{"formula": "YTaO4", "sg": "P-4m2", "case": "at 2 GPa", "lab value": "YTaO4 (P2/c) at ambient pressure: volume 12.22 Å³/atom (diffraction)", "xc": "r2SCAN meta-GGA", "average volume per atom [Å³ per atom]": 11.3}
{"formula": "VCo3GeSi3", "sg": "R3", "xc": "DFT (PBEsol)", "average volume per atom [Å³ per atom]": 11.6}
{"formula": "PtPd3Ge4", "sg": "Pm", "case": "-3% biaxial strain in the (001) plane", "xc": "MACE-MPA-0 (machine-learned potential)", "average volume per atom [Å³ per atom]": 16.2}
{"formula": "Cd4S2TeSe", "sg": "Pm", "case": "Pm order with 46% unlike pairs", "xc": "Stillinger-Weber (force field)", "average volume per atom [Å³ per atom]": 27.6}
{"formula": "CuSn4", "sg": "Ccce", "case": "(010) biaxial strain, ε = -3%", "xc": "MACE-MPA-0 (machine-learned potential)", "average volume per atom [Å³ per atom]": 24.0}
{"formula": "beta′-TaRu", "case": "+3.6% [100] uniaxial strain", "lab value": "unstrained TaRu (P4/mmm): volume 15.79 Å³/atom (diffraction)", "xc": "DFT (PBE)", "average volume per atom [Å³ per atom]": 16.1}
{"formula": "silica", "sg": "C2221", "case": "(001) biaxial strain, ε = +1%", "lab value": "unstrained SiO2 (C2221): volume 15.08 Å³/atom (diffraction)", "xc": "DFT (PBEsol)", "average volume per atom [Å³ per atom]": 13.8}
{"formula": "In5AlN6", "sg": "Cm", "xc": "DFT (PBE)", "average volume per atom [Å³ per atom]": 15.0}
{"formula": "silver antimonate", "sg": "C2/c", "lab value": "AgSbO3 (Fd-3m): volume 13.44 Å³/atom (298 K, diffraction)", "xc": "DFT (PBE)", "average volume per atom [Å³ per atom]": 17.5}
{"formula": "CrNiAs", "sg": "P-62m", "case": "(0001) biaxial strain, ε = -1.2%", "lab value": "unstrained CrNiAs (P-62m): volume 13.09 Å³/atom (diffraction)", "xc": "DFT (PBEsol)", "average volume per atom [Å³ per atom]": 12.7}
{"formula": "Ta2Mo2O11", "sg": "R-3m", "case": "+1.5% uniaxial strain along [11-20]", "xc": "PET-OMat-S+D3(BJ) (machine-learned potential)", "average volume per atom [Å³ per atom]": 15.8}
{"formula": "vacancy-ordered double perovskite Cs2SnCl6", "sg": "Fm-3m", "case": "+2.4% uniaxial strain along [001]", "lab value": "unstrained Cs2SnCl6 (Fm-3m): volume 30.78 Å³/atom (diffraction)", "xc": "DFT (PBEsol)", "average volume per atom [Å³ per atom]": 31.1}
{"formula": "Hf2ZrCN2", "sg": "C2/m", "case": "Immm-type ordering", "xc": "PET-OMat-S (machine-learned potential)", "average volume per atom [Å³ per atom]": 12.1}
{"formula": "Sn2GeSe6", "sg": "P-31m", "case": "(0001) biaxial strain, ε = +1.2%", "xc": "rev-vdW-DF2", "average volume per atom [Å³ per atom]": 25.6}
{"formula": "Na2CoSnO4", "sg": "C2/m", "case": "(001) biaxial strain, ε = +1%", "xc": "DFT (PBE)", "average volume per atom [Å³ per atom]": 12.0}
{"formula": "C54-titanium disilicide", "lab value": "volume 14.14 Å³/atom (diffraction)", "xc": "PET-MAD-S 1.6 (machine-learned potential)", "average volume per atom [Å³ per atom]": 13.9}
{"formula": "Nd2BiO2", "sg": "I4/mmm", "case": "(001) biaxial strain, ε = +2%", "xc": "DFT (PBEsol)", "average volume per atom [Å³ per atom]": 21.5}
{"formula": "CaCo2O4", "sg": "Pnma", "xc": "r2SCAN meta-GGA", "average volume per atom [Å³ per atom]": 9.4}
{"formula": "VSnO4", "sg": "Cmmm", "case": "under 3 GPa pressure", "xc": "SevenNet-0 (machine-learned potential)", "average volume per atom [Å³ per atom]": 11.3}
{"formula": "Ni11Ge2Se4", "sg": "P4mm", "xc": "rev-vdW-DF2", "average volume per atom [Å³ per atom]": 13.9}
{"formula": "cubic perovskite BaMoO3", "case": "(110) biaxial strain, ε = +2%", "xc": "rev-vdW-DF2", "average volume per atom [Å³ per atom]": 13.6}
{"formula": "LiAgTa2O6", "sg": "R3", "xc": "MACE-MPA-0 (machine-learned potential)", "average volume per atom [Å³ per atom]": 11.9}
{"formula": "TiNbAlC", "sg": "P-3m1", "case": "-3% uniaxial strain along [0001]", "xc": "r2SCAN meta-GGA", "average volume per atom [Å³ per atom]": 14.0}
{"formula": "Sc2Hf3C4P", "sg": "R3m", "xc": "PET-MAD-S 1.6 (machine-learned potential)", "average volume per atom [Å³ per atom]": 13.6}